DFT results

Compound & Space group & Theory & Result & experiment \\
\hline
C$_2$CrSc$_2$ & C2/m, No. 12 & r²SCAN & largest spin moment within a sphere 1.07 μB & - \\
RbVBr3 & P63cm & r2SCAN+U+rVV10 & largest spin moment within a sphere 2.54 μB; mean spin splitting in the top 1 eV of filled states 0.002 eV; mean spin splitting in the bottom 1 eV of empty states 0.007 eV; best other order less best altermagnet 0.0 meV per magnetic atom & ordered moment = 1.53 μB (for V, neutron diffraction) \\